Computed values

formula & symmetry & system & lab value & theory & result \\
\hline
ordered CrS$_{1.5}$Se$_{0.5}$ & P3m1 & - & - & HSE12 & theoretical minimum direct energy gap 0.900 eV \\
AgAuB2O4 & C2 & - & - & rev-vdW-DF2 & theoretical minimum direct energy gap 1.947 eV \\
CsScS$_{2}$ & P6$_{3}$/mmc & at 1 GPa & - & HSE06 hybrid DFT & theoretical minimum direct energy gap 3.621 eV \\
SrTiO3 & P4mm & - & SrTiO3 (cubic perovskite, Pm-3m): smallest direct gap = 3.75 eV & GW (G₀W₀@PBEsol) & theoretical minimum direct energy gap 3.854 eV \\
CsHgNO$_{3}$Cl$_{2}$ & P6$_{3}$/mmc & +1% biaxial strain in the (10-10) plane & unstrained CsHgNO3Cl2 (P63/mmc): band gap = 3.1 eV & DFT (PBEsol) & theoretical minimum direct energy gap 2.882 eV \\
C$_{6}$H$_{8}$Br$_{4}$Hg$_{2}$N$_{2}$ & P-1 & - & - & HSE06+D3(BJ) & theoretical minimum direct energy gap 3.940 eV; Hill shear modulus 4.83 GPa; polycrystalline Young's modulus (Hill) 12.63 GPa; Poisson's ratio (Hill) 0.307 \\
F & Cmce & - & - & HSE06+D3 & theoretical minimum direct energy gap 6.555 eV \\
Na$_{2}$AgTl$_{3}$S$_{6}$ & C2/m & +1.5% biaxial strain in the (001) plane & - & SCAN+rVV10 & theoretical minimum direct energy gap 0.275 eV \\